Computed values

formula & space group & case & lab value & theory & remark & result \\
\hline
InAl3N2As2 & P3m1 & at 20 GPa & - & vdW-DF3-opt1 & - & density of states N(E) averaged over approximately E_F ± 0.2 eV 0.095 states/eV per atom \\
tetragonal BaGaZn3 & I4mm & - & - & HSE06 hybrid DFT & - & density of states N(E) averaged over approximately E_F ± 0.2 eV 0.449 states/eV per atom \\
wurtzite CSi & - & - & volume = 10.34 Å³/atom (diffraction) & TM & - & average volume per atom 10 A^3/atom \\
rhombohedral ordered Sn0.25Si0.75 & R-3m & biaxial ε_∥ = +1.5%, (0001) plane & - & r2SCAN meta-GGA & - & softest optical mode frequency at q = 0 (negative if unstable) 52.81 cm⁻¹ \\
tetragonal Al5Co & I4/mcm & - & - & DFT (PBEsol) & - & bulk modulus K 108 GPa \\
orthorhombic CoLaO3 & Imma & using the LaAlO3 cell parameters & - & PET-OMat-S (machine-learned potential) & - & softest optical mode frequency at q = 0 (negative if unstable) 74.37 cm⁻¹ \\
orthorhombic CaGa2Se4 & Cccm & - & CaGa2Se4 (Fddd): volume = 25.00 Å³/atom (diffraction) & DFT (PBEsol) & - & average volume per atom 24 A^3/atom \\
tetragonal AuCaMgSi2 & I-4m2 & - & - & rev-vdW-DF2 & - & bulk modulus K 76 GPa \\
monoclinic ordered In0.5Ga0.5SeI & Cm & - & - & DFT-LDA & doubtful: it includes the strain energy of another functional's geometry & formation energy per atom -0.6 eV per atom \\
rhombohedral BaO3Zr & R-3c & - & BaO3Zr (cubic perovskite, Pm-3m): band gap = 5.3 eV & r2SCAN meta-GGA & - & computed bandgap energy 3.7 eV \\
antiperovskite AsMg3N & - & - & - & DFT-LDA & - & average volume per atom 15 A^3/atom \\
triclinic O12PbSe4Sn & P-1 & - & - & MACE-MPA-0 (machine-learned potential) & - & bulk modulus K 24 GPa \\
tetragonal CdNbNi2 & P4/mmm & - & - & BEEF-vdW & doubtful & average electron speed at the Fermi level 3.451 10⁵ m/s \\
Ti3MoGa2 & P4/mmm & - & - & PET-MAD-S 1.6 (machine-learned potential) & - & bulk modulus K 121 GPa \\
orthorhombic Br3Cs2FH2 & Fmm2 & - & - & DFT (PBEsol) & without LO-TO splitting & top zone-centre optical mode 2837 cm⁻¹ \\
tetragonal K2O4Te & I-42m & - & K2O4Te (Pnma): volume = 18.52 Å³/atom (diffraction) & DFT-LDA & - & average volume per atom 24 A^3/atom \\